DFT results

Calculations on Sc₄Au₃In (R3̄m, rhombohedral) (at 4.5 GPa) with PBEsol yield a lowest optical phonon at the zone centre (negative if imaginary) of 30.76 cm⁻¹. When unstrained ZrC (Fm-3m) is measured, the volume is 12.98 Å³/atom (298 K, diffraction). With SG4, we obtain for cubic ZrC (+2% uniaxial strain along [111]) a volume of 13 Å³/atom. When PtGe (Pnma) is measured, the volume is 16.14 Å³/atom (diffraction). With BLYP, we obtain for PtGe (P3m1, trigonal) a volume of 21 Å³/atom. With PBEsol+DMFT, we obtain for SrV2PdS8 (P-3) a computed band gap of 0.7 eV. Calculations on Hf₂TiVN (P4/mmm, tetragonal) with SevenNet-0 (machine-learned potential) yield a bulk modulus of 149 GPa. Calculations on NaLi₃O₂ (Pn3̄m, cubic) with LDA yield a mean electronic relative permittivity of 2.917, a long-wavelength refractive index (mean over directions) of 1.708 and a birefringence (extraordinary less ordinary index) of 0.000. With vdW-DF3-opt2, we obtain for Sr2TeBrCl (P3m1) (remark: doubtful: it includes the strain energy of another functional's geometry) an energy of mixing from Sr2TeBr2 and Sr2TeCl2 in the P-3m1 structure of 5.680 meV/atom. With r2SCAN, we obtain for LaInGaSn (Pmmm, orthorhombic) a volume of 26 Å³/atom.